Within DFT (r2SCAN), ordered InP<sub>0.5</sub>Sb<sub>0.5</sub> (space group I-42d) is found to have a calculated band gap E<sub>g</sub> of 0.4 eV.

The (100) surface of Mg2Ag2In (space group P4/mbm) (7.5 Å film) was studied in HISS, where its calculated band gap E<sub>g</sub> equals 0.0 eV.

Within hybrid DFT (HSE06), PtTeSe<sub>4</sub> (space group P-1) is found to have a calculated band gap E<sub>g</sub> of 0.4 eV.

The (001) surface of RhPt2Cu8 (space group C2/m) (11.1 Å film) was studied in hybrid DFT (HSE06), where its calculated band gap E<sub>g</sub> equals 0.0 eV.

Within rev-vdW-DF2, a (10-10) slab of Ag<sub>3</sub>Sn (space group P6<sub>3</sub>/mmc) (10.3 Å slab) is found to have a calculated band gap E<sub>g</sub> of 0.0 eV. When bulk Ag3Sn (Pmmn) is measured, the band gap is 0 eV (a metal, no gap).

Within DFT (r2SCAN), the (11-20) surface of AuInBi (space group P63mc) (4.5 Å film) is found to have a calculated band gap E<sub>g</sub> of 0.0 eV.

A (1 0 0) slab of Np<sub>2</sub>Rh<sub>2</sub>In (space group P4/mbm) (11.2 Å slab) was studied in PBEsol+D3(BJ)-ATM, where its calculated band gap E<sub>g</sub> equals 0.0 eV.

Within HISS, a (11-20) slab of Ba<sub>2</sub>Pd<sub>6</sub>GaAs (space group R-3m) (9.9 Å slab) is found to have a calculated band gap E<sub>g</sub> of 0.0 eV.

Within rev-vdW-DF2, a (100)-oriented slab of Ag<sub>4</sub>In<sub>5</sub> (thickness ≈ 10 Å) is found to have a calculated band gap E<sub>g</sub> of 0.0 eV.

A (1 1 0) slab of GaTaO<sub>4</sub> (space group C2/m) (7.2 Å slab) was studied in hybrid DFT (HSE06), where its calculated band gap E<sub>g</sub> equals 5.4 eV. In experiments on bulk GaTaO4 (P2/c), the band gap is 4.61 eV (powder, diffuse reflectance).

Hf<sub>3</sub>Ti<sub>3</sub>CuTe<sub>2</sub> (space group P-62m) was studied in hybrid DFT (HSE06), where its calculated band gap E<sub>g</sub> equals 0.0 eV.

Within BEEF-vdW, a (1 0 0) slab of YSc<sub>2</sub>N<sub>3</sub> (space group Pmmn) (4.9 Å slab) is found to have a calculated band gap E<sub>g</sub> of 0.0 eV.

Within HISS, a (1 0 0) slab of SnZn<sub>2</sub>Sb<sub>2</sub> (space group I4cm) (16.6 Å slab) is found to have a calculated band gap E<sub>g</sub> of 0.0 eV.

Within hybrid DFT (HSE06), Sc3RhNi2Sn3 (space group P-62m) is found to have a calculated band gap E<sub>g</sub> of 0.0 eV.

Within optB88-vdW, a (0001)-oriented slab of Mg<sub>6</sub>Ir<sub>2</sub>Rh (thickness: approx. 8 Å, indexing: ordered cell) is found to have a calculated band gap E<sub>g</sub> of 0.0 eV.

Within HSE06+D3(BJ), Bi<sub>2</sub>Sb<sub>4</sub>Se<sub>3</sub>Te<sub>6</sub> (space group Cm) is found to have a calculated band gap E<sub>g</sub> of 0.4 eV.

Within DFT (r2SCAN), Sb2OS2 (space group Cmc21) is found to have a calculated band gap E<sub>g</sub> of 0.7 eV.

Within hybrid DFT (HSE06), a (1 0 0) slab of Ag<sub>2</sub>GeTe<sub>3</sub> (space group Imm2) (8.9 Å slab) is found to have a calculated band gap E<sub>g</sub> of 1.0 eV. Experiment gives bulk Ag2GeTe3 (phase not stated) a band gap of 0.25 eV (existence of the compound disputed).

Within GW (G₀W₀@r²SCAN), Ba3MoO6 (space group R-3) is found to have a calculated band gap E<sub>g</sub> of 3.9 eV.

Within DFT (r2SCAN), Na<sub>2</sub>LiBa<sub>3</sub>SbBi<sub>2</sub> (space group Amm2) is found to have a calculated band gap E<sub>g</sub> of 1.0 eV.

Within hybrid DFT (HSE06), GaB<sub>4</sub>As<sub>3</sub>PSb (space group P1) is found to have a calculated band gap E<sub>g</sub> of 1.5 eV.

LuCuSi (space group P6<sub>3</sub>/mmc) was studied in DFT (r2SCAN), where its calculated band gap E<sub>g</sub> equals 0.0 eV.

Within vdW-DF-C09, a (001)-oriented slab of LaAlGe<sub>2</sub> (slab thickness of about 7 Å, indexed in the ordered cell, Al atoms nearest the surface replaced with Co) is found to have a calculated band gap E<sub>g</sub> of 0.0 eV.

The (001) surface of Mn6Co5Ni (space group Immm) (12.0 Å film) was studied in HISS, where its calculated band gap E<sub>g</sub> equals 0.0 eV.